First-principles data

When Pr4CuS3 [I4/mmm] is calculated with DFT (r2SCAN) (remark: 4f moments left out), the total magnetic moment per atom is 0.0 μ_B/atom.
We ran DFT (r2SCAN) on CaCu5-type lanthanum pentanickel and found that its total magnetic moment per atom is 0.3 μ_B/atom.
We ran r2SCAN+rVV10 on alpha-zirconium tungstate and found that its computed VBM–CBM gap is 4.2 eV. Experiment gives it a band gap of 4.0 eV.
We ran HSE06, as a correction to r2SCAN+rVV10 on the (111) surface plane of cubic actinium trihydride [Fm-3m] (against: InP) and found that its E_vac − E_VBM (HSE06) is 3.26 eV and its electron affinity χ calculated with HSE06 is 2.01 eV.
When monoclinic Cu3S8Ta2Tl3 [C2] is calculated with DFT (r2SCAN), the density is 5.88 g/cm3, the energy above the convex hull of competing phases is -8 meV atom⁻¹ and the cohesive energy per atom is 4.36 eV/atom.
We ran hybrid DFT (HSE06) on Ba2SnTe5 [Pnma] and found that its computed VBM–CBM gap is 0.2 eV.
When the (001) surface of Ca4Zn3Al [Pmm2] is calculated with DFT (r2SCAN) (remark: on the second side of (001), N next to Ca, H to Ca and Zn), the DFT-r2SCAN reaction barrier for NH3 dissociation starting from the free molecule and clean surface is 0.08 eV, the ΔE‡_diss(NH3*, r²SCAN) is 0.83 eV, the r²SCAN transition state energy for dissociative chemisorption of NH3 is 0.083 eV and the r2SCAN energy of NH3 fragments coadsorbed on neighboring sites is -1.63 eV.
When the (100) surface plane of tetragonal PtTl2 [I4/mcm] is calculated with DFT (r2SCAN), the r2SCAN Ead(CO) is -0.89 eV.
When trigonal Al16FeHf15Ti16 [P-3m1] is calculated with DFT (r2SCAN), the formation enthalpy is -0.3 eV/atom.
When the (10-10) surface of Hf3V2Ge3 [P63/mcm] is calculated with DFT (r2SCAN) (remark: on (10−10), next to V), the ΔE‡_diss(NH3*, r²SCAN) is 0.70 eV and the r²SCAN transition state energy for dissociative chemisorption of NH3 is -0.242 eV.
When orthorhombic Ag7Y2 [Cmcm] is calculated with DFT (r2SCAN), the shear modulus μ is 28 GPa and the Young's modulus is 75 GPa.
When monoclinic Cu2HgS3SnTe [Cm] is calculated with hybrid DFT (HSE06), the computed minimum direct energy gap is 0.52 eV and the computed Eg (with SOC) is 0.49 eV.
We ran r2SCANh on MgGeAs2 [I-42d] and found that its computed VBM–CBM gap is 1.7 eV.
When orthorhombic AlNOZn [Pca2_1] is calculated with evGW0, the computed VBM–CBM gap is 4.7 eV.
When the (110) surface of Ag16BiGa7B8S32 [I-4] is calculated with DFT (r2SCAN), the specific surface energy is 0.3 J m⁻².
When monoclinic F8Ge2Hf [C2/m] is calculated with hybrid DFT (HSE06), the computed minimum direct energy gap is 6.28 eV.